Computed values

Within HSE06@PBE, cristobalite-like germanium(IV) selenide(110) surface [I-42d, No. 122] (slab thickness = 10.2 Å) is found to have a theoretical minimum direct energy gap of 2.334 eV. In experiments on bulk GeSe2 (P21/c), the band gap is 2.5 eV (crystalline).
Within PBE+D3(BJ), a sheet of epsilon-InSe [P-6m2] (2 layers) is found to have a theoretical minimum direct energy gap of 1.151 eV. Measurements on InSe (P-6m2) find an optical gap of 1.9 eV (film, 2 layers, 300 K, photoluminescence).
Within PBE0@PBE, ferroelectric lithium metatantalate(11-20) surface (slab thickness = 5.1 Å) is found to have a theoretical minimum direct energy gap of 6.397 eV. Experiment gives bulk LiTaO3 (R3c) a smallest direct gap of 4.9 eV (298 K).
The (11-20) surface of Cd3Se2Te [P3m1] (8.8 Å film) was studied in DFT-LDA, where its theoretical minimum direct energy gap equals 1.197 eV.
The (010) facet of ZnGeN<sub>2</sub> (zinc germanium dinitride) [P2<sub>1</sub>/c, No. 14] (slab thickness = 9.6 Å) was studied in HSE06@PBE, where its theoretical minimum direct energy gap equals 2.905 eV. When bulk ZnGeN2 (Pna21) is measured, the band gap is 3.2 eV.
monoclinic gallia was studied in PBE0@PBE, where its theoretical minimum direct energy gap equals 4.441 eV. When it is measured, the smallest direct gap is 4.76 eV (β, monoclinic).
Within DFT (PBEsol), SnSi<sub>2</sub>CGe<sub>2</sub>(100) surface [Imm2, No. 44] (slab thickness = 3.8 Å) is found to have a theoretical minimum direct energy gap of 1.099 eV.
OsSbSe(100) surface [P2<sub>1</sub>/c, No. 14] (slab thickness = 11.7 Å) was studied in DFT-LDA (remark: doubtful: the gap is so narrow that the bands may be crossed or inverted), where its theoretical minimum direct energy gap equals 0.315 eV.
Si<sub>3</sub>C<sub>2</sub>Ge(100) surface [Imm2, No. 44] (slab thickness = 9.6 Å) was studied in DFT-LDA, where its theoretical minimum direct energy gap equals 0.633 eV.
Within DFT (PBE), the (010) surface of In4AlP4Sb [Cm] (4.2 Å film) is found to have a theoretical minimum direct energy gap of 1.730 eV.
The (100) facet of N-melilite (Y<sub>2</sub>Si<sub>3</sub>N<sub>4</sub>O<sub>3</sub>) (slab thickness = 11.5 Å) was studied in HSE06@PBE, where its theoretical minimum direct energy gap equals 2.881 eV.
Within DFT-LDA, an atomically thin sheet of SnPtS<sub>4</sub> [C2/m, No. 12] (2L) is found to have a theoretical minimum direct energy gap of 1.116 eV.
Within HSE03, Pb<sub>3</sub>Se<sub>2</sub>Te [Immm, No. 71] is found to have a theoretical minimum direct energy gap of 0.747 eV.
Within HSE06@PBE, the (0001) facet of Bi<sub>2</sub>O<sub>3</sub> (bismuth trioxide) [R-3c, No. 167] (slab thickness = 4.6 Å) is found to have a theoretical minimum direct energy gap of 2.864 eV. In the lab, bulk Bi2O3 (β, tetragonal, P-421c) shows a band gap of 2.58 eV.
NaAuTe(11-20) surface [P6<sub>3</sub>/mmc, No. 194] (slab thickness = 7.1 Å) was studied in HSEsol, where its theoretical minimum direct energy gap equals 2.235 eV.
Within r2SCAN meta-GGA, the (11-20) facet of PbSb<sub>2</sub>O<sub>6</sub> (lead metaantimonate) [P-31m, No. 162] (slab thickness = 8.1 Å) is found to have a theoretical minimum direct energy gap of 2.651 eV.
Within PBE+D3(BJ), Ga<sub>8</sub>Se<sub>7</sub>S [Cm, No. 8] is found to have a theoretical minimum direct energy gap of 0.856 eV.
Within r2SCAN meta-GGA, lonsdaleite germanium(11-20) surface (4.0-Å-thick slab passivated with hydrogen) is found to have a theoretical minimum direct energy gap of 3.400 eV.
Within PW91, Ga<sub>2</sub>NP(100) surface [Pmn2<sub>1</sub>, No. 31] (slab thickness = 7.0 Å) is found to have a theoretical minimum direct energy gap of 1.978 eV.
Within DFT (PBE), MgZn<sub>3</sub>O<sub>4</sub>(010) surface [Amm2, No. 38] (slab thickness = 7.9 Å) (remark: doubtful: the gap is so narrow that the bands may be crossed or inverted) is found to have a theoretical minimum direct energy gap of 0.085 eV. As measured, Mg0.25Zn0.75O (alloy, wurtzite, P63mc) has a band gap of 3.8 eV (film, 300 K, optical absorption).
A sheet of ZrSSe [P3m1] (4 layers) was studied in PBE+D3(BJ), where its theoretical minimum direct energy gap equals 1.157 eV.
Within HSE06 hybrid DFT, the (11-20) surface of PbCdSSe [R3m] (6.3 Å film) is found to have a theoretical minimum direct energy gap of 2.470 eV.
Pb<sub>3</sub>SSe<sub>2</sub>(010) surface [Immm, No. 71] (slab thickness = 9.1 Å) was studied in PBE0@PBE, where its theoretical minimum direct energy gap equals 2.041 eV.
Within PBE+D3(BJ), the (10-10) surface of wurtzite AlAs [P63mc] (10.3 Å film) is found to have a theoretical minimum direct energy gap of 1.763 eV. When bulk AlAs (F-43m) is measured, the smallest direct gap is 3.02 eV (at room temperature).
The (10-10) surface of wurtzite CdTe [P63mc] (4.0 Å film) was studied in HSE06@PBE, where its theoretical minimum direct energy gap equals 2.469 eV. Experiment gives CdTe (P63mc) a band gap of 1.47 eV (film, UV-Vis absorption).
Within DFT-LDA, an atomically thin sheet of Sn<sub>2</sub>SSe [Amm2, No. 38] (2L) (remark: doubtful) is found to have a theoretical minimum direct energy gap of 0.579 eV.
The (100) facet of PdF<sub>4</sub> (palladium(IV) fluoride) [I4<sub>1</sub>md, No. 109] (slab thickness = 13.2 Å) was studied in DFT (PBE) (remark: doubtful: the gap is so narrow that the bands may be crossed or inverted), where its theoretical minimum direct energy gap equals 0.060 eV.
Within HSE06 hybrid DFT, BiSbSeTe<sub>2</sub> [R3m, No. 160] (remark: doubtful: the step to a band edge, which was taken from another method's bands, may not hold here) is found to have a theoretical minimum direct energy gap of 0.200 eV.
Ge<sub>5</sub>Si(100) surface [Imm2, No. 44] (6.0-Å-thick slab passivated with hydrogen) was studied in HSE06 hybrid DFT, where its theoretical minimum direct energy gap equals 2.220 eV.
Within HSE06 hybrid DFT, YScInN<sub>3</sub>(11-20) surface [P3m1, No. 156] (slab thickness = 8.4 Å) is found to have a theoretical minimum direct energy gap of 1.553 eV.
cubic zinc(II) sulfide(110) surface (slab thickness = 11.4 Å) was studied in DFT (PBEsol), where its theoretical minimum direct energy gap equals 2.348 eV. In the lab, bulk ZnS (zincblende, F-43m) shows a band gap of 3.54 eV (300 K, direct).
Within HSE06@PBE, the (100) facet of HfZrO<sub>4</sub> (hafnium zirconate) [Pmmn, No. 59] (slab thickness = 7.2 Å) is found to have a theoretical minimum direct energy gap of 5.532 eV.